SnGeC14 (space group P-4m2), +1% biaxial strain in the (001) plane | LDA | strain energy 3.335 meV/atom | mean biaxial stress (tension positive) 7.232 GPa
Ge11Si (space group #156) | LDA | calculated band gap 0.15 eV
L10 FeNi (space group P4/mmm) | PBE | magnetization M 1.58 μB/atom; vs experiment: Fe0.5Ni0.5 (alloy, Fm-3m): saturation moment per atom 1.69 μB (experimental value quoted from Swartzendruber et al.)
Bi2Ag3PS6 (space group #164) | TPSS (remark: doubtful: it includes the strain energy of another functional's geometry) | E_form -0.08 eV per atom
Pb2In2Se5 (lead indium selenide) (space group #164), in the Pb2Bi2Se5 lattice | HSE06 | calculated direct band gap 0.834 eV
BeZnS2 (beryllium zinc sulfide) (space group #160) | HSE06+D3(BJ) | calculated direct band gap 4.580 eV
intermetallic CoPd (space group #166), uniaxial strain ε = +1.5% along [0001] | PET-OMat-S (machine-learned potential) | cell volume per atom 13.5 Å³ per atom
Al3InP2Sb2 (space group #6) | PBE | crystallographic density D_x 3.954 g/cm^3 | mean nearest-neighbor separation 2.505 angstrom | unit-cell parameter a 6.851 angstrom | b lattice parameter 4.178 angstrom | unit cell dimension c 7.354 angstrom | lattice parameter β (conventional cell) 90.46 °
TaWSi4 (tantalum tungsten silicide) (space group #12), under biaxial strain of -1.2% in the (010) plane | PBE | cell volume per atom 14.0 Å³ per atom
Mn2SiTeO7 (space group #8), under biaxial strain of -0.8% in the (001) plane | PET-OMat-S (machine-learned potential) | strain energy 0.828 meV/atom | mean biaxial stress (tension positive) -1.351 GPa
Ga4TeSe2S (space group P3m1) | PBE+D3(BJ) | mean nearest-neighbor separation 2.467 angstrom | unit-cell parameter a 3.812 angstrom | unit cell dimension c 15.84 angstrom | mean distance d_avg of the 4 nearest atoms from the Ga site 2.485 angstrom
RbAu3Se2 (rubidium gold selenide) (space group #164), under biaxial strain of +2.4% in the (0001) plane | LDA+SOC | electron effective mass 0.30 m_0
Pd3Ta (space group I4/mmm), on the lattice of Pd3Cu | MACE-MPA-0 (machine-learned potential) | shear modulus (VRH average) 118.5 GPa | VRH Young's modulus 315.9 GPa | C11 412.1 GPa | C12 288.9 GPa | C13 250.8 GPa | C33 419.7 GPa
CdCO3 (space group #167), in the MgCO3 lattice | MACE-MPA-0 (machine-learned potential) | lowest optical-branch frequency at the BZ center (negative for an imaginary mode) -97.49 cm-1
BaPaO3 (barium protactinium oxide) (space group #221) | PBEsol | unit-cell parameter a 4.440 angstrom | crystallographic density D_x 7.896 g/cm^3 | mean nearest-neighbor separation 2.404 angstrom; vs experiment: a = 4.45 Å (cubic perovskite)
Zr2NbO6 (zirconium niobium oxide) (space group #164), under biaxial strain of +3% in the (0001) plane | LAK | density of states within about 0.2 eV of the Fermi energy 0.663 states/eV per atom